| Formula | Space group | System | Functional | Remark | Average volume per atom [Å³/atom] | observed |
|---|---|---|---|---|---|---|
| Ba2ZrPbO6 | P4/mmm | - | SevenNet-0 (machine-learned potential) | - | 15.9 | - |
| trigonal magnesium antimonide | - | - | MS2 | - | 25.9 | volume = 26.18 Å³/atom (diffraction) |
| PtAu | P4/mmm, tetragonal | ε_biax = -0.5% in the (110) plane | r2SCAN+rVV10 | - | 16.2 | - |
| W2Mo2S7Se | P3m1, trigonal | - | MACE-MPA-0+D3(BJ) (machine-learned potential) | - | 18.1 | - |
| BAlAsBi | P3m1 | - | DFT (PBEsol) | - | 20.1 | - |
| ordered Sc0.5Ga0.5N | P4/mmm, tetragonal | - | DFT (r2SCAN) | - | 10.6 | - |
| NbMoTiVSi4 | Pmm2, orthorhombic | ε_biax = -1.2% in the (010) plane | DFT (PBEsol) | - | 14.2 | - |
| Y2NF2Br | P-6m2, hexagonal | - | PET-MAD-S 1.6 (machine-learned potential) | - | 17.8 | - |
| Pb2LaNbO6 | Pmm2, orthorhombic | - | rev-vdW-DF2 | - | 17.4 | - |
| Ba2SnTiO6 | Fm-3m, cubic | ε_[001] = +2%, uniaxial | rigid-ion Morse (force field) | - | 13.5 | - |
| Ti6BC3 | Amm2, orthorhombic | - | DFT (PBEsol) | - | 10.6 | - |
| TaW2 | Fmmm, orthorhombic | - | DFT (PBEsol) | - | 16.2 | - |
| Cd6ZnSTe6 | Cm, monoclinic | ε_biax = +1% in the (100) plane | Stillinger-Weber (force field) | - | 32.1 | - |
| Li3Ni4NbO8 | C2/m, monoclinic | spin-polarized, FM | DFT (PBE) | - | 9.2 | - |
| B4N3P | P-6m2 | - | GFN1-xTB (tight binding) | doubtful: it relaxed to a cell whose proportions differ from the given one's by over 8% | 10.5 | - |
| MgGeSb2 | R3m, rhombohedral | - | DFT (PBEsol) | - | 31.5 | - |